First-principles data

Compound  Space group  Method  Remark  Result  observed
ordered KBr₀.₂Cl₀.₈  #12  r2SCAN+rVV10  -  gap slope with pressure 158 meV/GPa; theoretical gap slope with log volume -3.18 eV; theoretical least direct gap slope with log volume -3.18 eV; hydrostatic bulk modulus 20.2 GPa  -
AgMoCl4  C2/c  r2SCAN+U+rVV10 shifted to the HSE06 gap  -  refractive index at long wavelengths 2.00; electronic permittivity 4.02; refractive index at 589 nm 2.07; birefringence at long wavelengths 0.089; birefringence at 589 nm 0.112; Abbe number 19  -
Sr8In2Al  Immm  r2SCAN  -  resistivity times mean free path along worst axis 102 ×10⁻¹⁶ Ω m²  -
Fr₂TlBiI₆  #225  r2SCAN+rVV10  -  elastic constant (C11) 39.6 GPa; elastic constant (C12) 3.7 GPa; elastic constant (C44) 3.2 GPa  -
SrTiTaIr₂  #119  r2SCAN  -  permittivity at 633 nm (ε1) 4.4; permittivity at 633 nm (ε2) 16  -
Ca₂YNpN₄  #10  r2SCAN  -  hole mass (along b) 0.80 m_e; hole mass (at 13° from [101]) 7.9 m_e; hole mass (at 14° from [10−1]) 31 m_e  -
C₃₄H₂₂N₂S₆  #2  r2SCAN+rVV10  -  volume 10.4 Å³ per atom  -
MgTi2Rh3  P4/mmm  r2SCAN  -  field gradient Vzz (Mg) -0.07 ×10²¹ V/m²; field gradient's asymmetry (Mg) 0.00; quadrupole coupling size (Mg) 0.332 MHz; highest NQR line (Mg) 0.100 MHz; field gradient Vzz (Ti) 1.13 ×10²¹ V/m²; field gradient's asymmetry (Ti) 0.00  -
K₂NaLaF₆  #14  r2SCAN  -  electron effective mass 0.59 electron masses  -
SrBi₂S₄  #63  HSE06  -  theoretical band gap 1.56 eV  -
Rb₄U₃PuSe₈  #166  HSE06  -  theoretical band gap 0.71 eV  -
Ag₂In₂GeSe₆  #9  HSE06  -  theoretical band gap 1.35 eV  band gap 1.62 eV (100 K, optical absorption edge)
Mg₂VCo₅B₂  #127  r2SCAN  -  quadrupole coupling size (V) 3.72 MHz; highest NQR line (V) 0.797 MHz; field gradient Vzz (B) -0.19 ×10²¹ V/m²; field gradient's asymmetry (B) 0.04; quadrupole coupling size (B) 0.189 MHz; highest NQR line (B) 0.095 MHz  -
Ba2HfTe4  P21/m  r2SCAN with spin–orbit coupling  -  valence spin splitting 0.00 meV; valence spin splitting coefficient α 0.00 eV Å; conduction spin splitting 0.00 meV; conduction spin splitting coefficient α 0.00 eV Å  -
Ca2AsPO7  Cm  r2SCAN  -  electrons per atom (filled shells, As 4s) 0.5; band centre from the valence band top (filled shells, As 4s) -8.43 eV; electrons per atom (filled shells, As 4p) 1.2; band centre from the valence band top (filled shells, As 4p) -4.73 eV; electrons per atom (filled shells, P 3p) 1.1; band centre from the valence band top (filled shells, P 3p) -4.67 eV  -
ErYCu₂O₄  #164  r2SCAN shifted to the HSE06 gap  4f levels left out  onset of direct absorption at 1 per μm 4.07 eV; theoretical onset above band gap 0.11 eV; onset of direct absorption at 10 per μm 4.12 eV; direct absorption at 589 nm 0.00 per μm; efficiency of an ideal solar cell 0.5 μm thick by direct absorption 0.0 %  -
Hf4AlC2Bi  P-6m2  r2SCAN  -  theoretical band gap 0.00 eV  -
Ti₂CrSi₆  #21  r2SCAN  -  mean interband ε2 from 800 to 2500 nm 26  -
NaTaOCl4  C2  r2SCAN+rVV10  -  electron mass (at 2° from c) 0.56 m_e; electron mass (along b) 6.2 m_e; electron mass (at 2° from the normal to the bc plane) 11 m_e  -
Zr4AlSi  I422  r2SCAN  -  unscreened plasma energy of free electrons 3.34 eV; least unscreened plasma energy over polarisations 3.19 eV; lowest plasmon 16.96 eV; sunlight absorbed by an opaque piece 44 %; daylight through a 10 nm film 25 %; width of hyperbolic range 0.00 eV  -
Dy₂ZrS₅  #62  r2SCAN  -  bulk modulus 92 GPa  -
Rb₂F₃  #36  r2SCAN shifted to the HSE06 gap  -  theoretical onset above band gap 0.01 eV; onset of direct absorption at 10 per μm 2.47 eV; direct absorption at 589 nm 0.00 per μm; efficiency of an ideal solar cell 0.5 μm thick by direct absorption 11.0 %  -
RbMn(SO₄)₂  #12  r2SCAN+U shifted to the HSE06 gap  -  onset of direct absorption at 1 per μm 3.09 eV; theoretical onset above band gap 0.03 eV; onset of direct absorption at 10 per μm 3.75 eV; direct absorption at 589 nm 0.00 per μm; efficiency of an ideal solar cell 0.5 μm thick by direct absorption 2.8 %  -
Ag₂HgSiSeS₃  #8  r2SCAN  -  electron mass (at 3° from a) 0.16 m_e; electron mass (along b) 0.19 m_e; electron mass (at 3° from the normal to the ab plane) 0.26 m_e  -